First-principles data

Within DFT (PBEsol), monoclinic LiGeTaO5 (space group No. 15) is found to have a density of 5.608 g/cm³, a mean distance to the nearest neighbour of 1.829 Å, a lattice constant a of 7.609 Å, a lattice constant b of 8.122 Å, a lattice constant c of 7.505 Å and a β of the conventional cell of 119.6 °. In experiments on it, a = 7.589, b = 8.13, c = 7.509 Å (diffraction structure determination, on the paper's own axes). Within DFT (r2SCAN), triclinic Al2PO5 (space group No. 2) is found to have a density of 3.523 g/cm³, a mean distance to the nearest neighbour of 1.653 Å, a lattice constant a of 4.700 Å, a lattice constant b of 5.920 Å, a lattice constant c of 6.357 Å and a mean distance from Al to its 5 nearest neighbours of 1.989 Å. orthorhombic Hf2TiN3 (space group No. 71) was studied in DFT (PBEsol), where its density equals 11.51 g/cm³, its mean distance to the nearest neighbour equals 2.193 Å, its lattice constant a equals 3.125 Å, its lattice constant b equals 4.413 Å, its lattice constant c equals 9.353 Å and its mean distance from Hf to its 6 nearest neighbours equals 2.211 Å. Within DFT (r2SCAN), monoclinic Si4GeCSn2 (space group No. 8) is found to have a density of 4.328 g/cm³, a mean distance to the nearest neighbour of 2.206 Å, a lattice constant a of 14.47 Å, a lattice constant b of 3.869 Å, a lattice constant c of 6.716 Å and a β of the conventional cell of 117.5 °. rhombohedral Nb3V3Ga2 (space group No. 155) was studied in DFT (PBE), where its density equals 7.587 g/cm³, its mean distance to the nearest neighbour equals 2.565 Å, its lattice constant a equals 7.066 Å, its lattice constant c equals 8.672 Å, its mean distance from V to its 14 nearest neighbours equals 2.901 Å and its mean distance from Nb to its 14 nearest neighbours equals 2.909 Å. triclinic Al2GaPAs2 (space group No. 1) was studied in DFT (PBEsol), where its density equals 3.834 g/cm³, its mean distance to the nearest neighbour equals 2.407 Å, its lattice constant a equals 6.861 Å, its lattice constant b equals 6.861 Å, its lattice constant c equals 9.703 Å and its mean distance from Ga to its 4 nearest neighbours equals 2.424 Å. monoclinic HfGeSi4N8 (space group No. 6) was studied in DFT (LDA), where its density equals 4.887 g/cm³, its mean distance to the nearest neighbour equals 1.752 Å, its lattice constant a equals 7.845 Å, its lattice constant b equals 2.994 Å, its lattice constant c equals 7.877 Å and its β of the conventional cell equals 119.2 °. Al5Sb3PAs (space group P1) was studied in DFT (PBE), where its density equals 3.773 g/cm³, its mean distance to the nearest neighbour equals 2.508 Å, its lattice constant a equals 5.981 Å, its lattice constant b equals 7.305 Å, its lattice constant c equals 7.330 Å and its mean distance from P to its 4 nearest neighbours equals 2.416 Å. cubic Ag3Pt (space group No. 221) was studied in DFT (PBEsol), where its density equals 13.37 g/cm³, its mean distance to the nearest neighbour equals 2.835 Å, its lattice constant a equals 4.009 Å, its mean distance from Pt to its 12 nearest neighbours equals 2.835 Å and its mean distance from Ag to its 12 nearest neighbours equals 2.835 Å. Within DFT (r2SCAN), orthorhombic Ga3AsN2 (space group No. 36) is found to have a density of 6.010 g/cm³, a mean distance to the nearest neighbour of 2.050 Å, a lattice constant a of 10.37 Å, a lattice constant b of 5.937 Å, a lattice constant c of 5.601 Å and a mean distance from N to its 4 nearest neighbours of 1.987 Å. Pb3Sn2SeSTe3 (space group C2) was studied in DFT (PBEsol), where its density equals 7.491 g/cm³, its mean distance to the nearest neighbour equals 3.016 Å, its lattice constant a equals 7.623 Å, its lattice constant b equals 21.98 Å, its lattice constant c equals 7.618 Å and its β of the conventional cell equals 110.0 °. monoclinic ScGaInAlO6 (space group No. 8) was studied in DFT (PBEsol), where its density equals 4.953 g/cm³, its mean distance to the nearest neighbour equals 1.866 Å, its lattice constant a equals 12.81 Å, its lattice constant b equals 3.171 Å, its lattice constant c equals 5.945 Å and its β of the conventional cell equals 101.9 °. Within DFT (PBEsol), tetragonal MgHfAs2 (space group No. 122) is found to have a density of 5.408 g/cm³, a mean distance to the nearest neighbour of 2.582 Å, a lattice constant a of 6.049 Å, a lattice constant c of 11.84 Å and a mean distance from Hf to its 4 nearest neighbours of 2.563 Å. Within DFT (PBEsol), cubic ordered Al0.25Ga0.75N (space group No. 215) is found to have a density of 5.446 g/cm³, a mean distance to the nearest neighbour of 1.915 Å, a lattice constant a of 4.466 Å and a mean distance from Ga to its 4 nearest neighbours of 1.947 Å. Within DFT (PBE), LuAlO3 (space group R3c) is found to have a density of 7.987 g/cm³, a mean distance to the nearest neighbour of 1.957 Å, a lattice constant a of 5.267 Å, a lattice constant c of 12.98 Å and a mean distance from Lu to its 6 nearest neighbours of 2.303 Å. Measurements on LuAlO3 (perovskite, Pnma) find a density of 8.34 g/cm³ (single crystal). YSc2Al3N6 (space group P2/m) was studied in DFT (r2SCAN), where its density equals 4.336 g/cm³, its mean distance to the nearest neighbour equals 2.048 Å, its lattice constant a equals 5.517 Å, its lattice constant b equals 3.093 Å, its lattice constant c equals 7.717 Å and its β of the conventional cell equals 90.97 °. trigonal TiSiCSn (space group No. 156) was studied in DFT (PBE), where its density equals 4.693 g/cm³, its mean distance to the nearest neighbour equals 2.226 Å, its lattice constant a equals 3.366 Å, its lattice constant c equals 14.91 Å and its mean distance from Ti to its 3 nearest neighbours equals 2.651 Å. Pb4TeS3 (space group Pm-3m) was studied in DFT (r2SCAN), where its density equals 7.534 g/cm³, its mean distance to the nearest neighbour equals 3.072 Å, its lattice constant a equals 6.145 Å, its mean distance from S to its 6 nearest neighbours equals 3.072 Å and its mean distance from Te to its 6 nearest neighbours equals 3.072 Å. Sn5SiGe6 (space group P31m) was studied in DFT (PBEsol), where its density equals 5.391 g/cm³, its mean distance to the nearest neighbour equals 2.539 Å, its lattice constant a equals 7.341 Å, its lattice constant c equals 6.978 Å, its mean distance from Si to its 4 nearest neighbours equals 2.418 Å and its mean distance from Sn to its 4 nearest neighbours equals 2.643 Å. Within PBE+D3(BJ), Bi4Sb4S6Te3Se3 (space group Pm) is found to have a density of 6.508 g/cm³, a mean distance to the nearest neighbour of 2.802 Å, a lattice constant a of 7.043 Å, a lattice constant b of 4.076 Å, a lattice constant c of 19.13 Å and a β of the conventional cell of 97.11 °. CsTlTiF6 (space group P3m1) was studied in DFT (PBEsol), where its density equals 5.116 g/cm³, its mean distance to the nearest neighbour equals 2.107 Å, its lattice constant a equals 6.019 Å and its mean distance from Tl to its 12 nearest neighbours equals 3.114 Å. orthorhombic SrPbZrTiO6 (space group No. 25) was studied in DFT (PBE), where its density equals 6.337 g/cm³, its mean distance to the nearest neighbour equals 2.063 Å, its lattice constant a equals 5.672 Å, its lattice constant b equals 5.697 Å, its lattice constant c equals 4.298 Å and its mean distance from Pb to its 4 nearest neighbours equals 2.555 Å. Within DFT (PBE), tetragonal CuNiAl2 (space group No. 123) is found to have a density of 5.777 g/cm³, a mean distance to the nearest neighbour of 2.543 Å, a mean distance from Ni to its 8 nearest neighbours of 2.543 Å and a mean distance from Cu to its 8 nearest neighbours of 2.543 Å. Within DFT (PBEsol), triclinic Ti2SnGeO8 (space group No. 2) is found to have a density of 5.423 g/cm³, a mean distance to the nearest neighbour of 1.929 Å, a lattice constant a of 4.600 Å, a lattice constant b of 5.475 Å, a lattice constant c of 5.490 Å and a mean distance from Sn to its 6 nearest neighbours of 2.055 Å. Within DFT (PBE), tetragonal CsRb2Ga9 (space group No. 119) is found to have a density of 4.833 g/cm³, a mean distance to the nearest neighbour of 2.869 Å, a lattice constant a of 6.436 Å, a lattice constant c of 15.45 Å, a mean distance from Rb to its 16 nearest neighbours of 3.818 Å and a mean distance from Cs to its 16 nearest neighbours of 3.798 Å. Within DFT (PBEsol), orthorhombic TaV2Mn3Sn2 (space group No. 38) is found to have a density of 9.714 g/cm³, a mean distance to the nearest neighbour of 2.568 Å, a lattice constant a of 4.381 Å, a lattice constant b of 5.851 Å, a lattice constant c of 9.137 Å and a mean distance from V to its 12 nearest neighbours of 2.755 Å. hexagonal ordered Mg0.25Zn0.75 (space group No. 194) was studied in DFT (PBE), where its density equals 5.617 g/cm³, its mean distance to the nearest neighbour equals 2.800 Å, its lattice constant a equals 5.747 Å, its lattice constant c equals 4.556 Å, its mean distance from Mg to its 12 nearest neighbours equals 2.862 Å and its mean distance from Zn to its 12 nearest neighbours equals 2.841 Å. monoclinic Cu2In2STe3 (space group No. 5) was studied in DFT (PBE), where its density equals 5.613 g/cm³, its mean distance to the nearest neighbour equals 2.493 Å, its lattice constant a equals 13.66 Å, its lattice constant b equals 6.100 Å, its lattice constant c equals 6.117 Å and its β of the conventional cell equals 116.4 °. Within DFT (PBEsol), rhombohedral Ta2NbC3 (space group No. 155) is found to have a density of 12.00 g/cm³, a mean distance to the nearest neighbour of 2.251 Å, a lattice constant a of 5.237 Å, a lattice constant c of 8.580 Å, a mean distance from Nb to its 6 nearest neighbours of 2.260 Å and a mean distance from Ta to its 6 nearest neighbours of 2.255 Å. Within DFT (PBEsol), Sc2Zn2InGaO8 (space group Cm) is found to have a density of 5.249 g/cm³, a mean distance to the nearest neighbour of 1.994 Å, a lattice constant a of 17.59 Å, a lattice constant b of 3.346 Å, a lattice constant c of 5.770 Å and a β of the conventional cell of 96.63 °. orthorhombic MgCdZnS2O (space group No. 36) was studied in DFT (PBE), where its density equals 4.110 g/cm³, its mean distance to the nearest neighbour equals 2.246 Å, its lattice constant a equals 3.811 Å, its lattice constant b equals 20.23 Å, its lattice constant c equals 5.917 Å and its mean distance from O to its 4 nearest neighbours equals 2.057 Å. Within DFT (PBEsol), cubic Ti4Pt4Sn3Pb (space group No. 215) is found to have a density of 10.80 g/cm³, a mean distance to the nearest neighbour of 2.662 Å, a lattice constant a of 6.180 Å, a mean distance from Sn to its 4 nearest neighbours of 2.662 Å and a mean distance from Pb to its 4 nearest neighbours of 2.718 Å.